PET-OMat-S (machine-learned potential) predicts that ZrTiN (zirconium titanium nitride) (space group Pmn2$_{1}$, no. 31) has an average volume per atom of 14.3 Å³ per atom.

SevenNet-0 (machine-learned potential) gives Hf$_{3}$ZrW$_{2}$N$_{6}$ (hafnium zirconium tungsten nitride) (space group R3, no. 146) an average volume per atom of 11.2 Å³ per atom.

DFT-r2SCAN gives InSb2Ga6Al3P12 (space group C2) an average volume per atom of 21.8 Å³ per atom.

In experiments on CdO (Fm-3m), the volume is 12.94 Å³/atom (diffraction). DFT-PBEsol gives wurtzite CdO an average volume per atom of 16.3 Å³ per atom.

DFT-PBEsol predicts that InGaS$_{3}$ (indium gallium sulfide) (space group R32, no. 155) has an average volume per atom of 20.0 Å³ per atom.

DFT (LDA) gives intermetallic Nb$_{6}$PtAu (space group Pm-3, no. 200) an average volume per atom of 16.7 Å³ per atom.

PET-MAD-S 1.6 (machine-learned potential) predicts that GaVSe$_{4}$ (gallium vanadium selenide) (space group C2, no. 5) has an average volume per atom of 26.9 Å³ per atom.

DFT-PBEsol gives ScInO3 (space group R3c) an average volume per atom of 12.1 Å³ per atom.

SevenNet-l3i5+D3(BJ) (machine-learned potential) predicts that Hf$_{2}$TiS$_{6}$ (hafnium titanium sulfide) (space group C2/m, no. 12) has an average volume per atom of 20.5 Å³ per atom.

Experimentally, PdZn (P4/mmm) has a volume of 14.06 Å³/atom (diffraction). DFT-PBE gives intermetallic PdZn (space group R-3m, no. 166) an average volume per atom of 14.8 Å³ per atom.

r²SCAN+D3(BJ) gives InGaAlAs$_{3}$ (indium gallium aluminum arsenide) (space group Imm2, no. 44) an average volume per atom of 24.2 Å³ per atom.

In experiments on Ge (Fd-3m), the volume is 22.63 Å³/atom (298 K, diffraction). Tersoff (force field) gives Ge-I an average volume per atom of 22.6 Å³ per atom.

DFT-PBEsol predicts that Ge1 Sc2 Te4 (space group I-4m2, no. 119) has an average volume per atom of 27.9 Å³ per atom.

PET-OMat-S (machine-learned potential) gives CrFeTe$_{2}$ (chromium iron telluride) (space group Imm2, no. 44) an average volume per atom of 21.0 Å³ per atom.

PBE+D3(BJ) gives CdSnS2 (space group P4/mmm) an average volume per atom of 22.1 Å³ per atom.

Experiment gives Tl (Im-3m) a volume of 29.25 Å³/atom (diffraction). DFT-PBEsol gives Tl (space group Im-3m) an average volume per atom of 28.7 Å³ per atom.